Computed values

compound	symmetry	measured	theory	result
Chevrel-phase Mo3Se4	-	a = 9.54, c = 11.21 Å	DFT (r2SCAN)	lattice constant a 9.704 Å; lattice constant c 11.38 Å
strontium phosphide	#164	-	PET-OMAD-S (machine-learned potential)	volume 30 Å³/atom
tetragonal barium yttrium tantalate	-	Ba2YTaO6 (Fm-3m): band gap = 4.6 eV (powder, diffuse reflectance)	optB88-vdW	theoretical widest gap near the Fermi level 3.626 eV; theoretical gap between filled and empty levels 3.626 eV
Fe4Pt2Pd2GaSi2Ge	#107	-	SevenNet-0 (machine-learned potential)	formation energy -0.4 eV/atom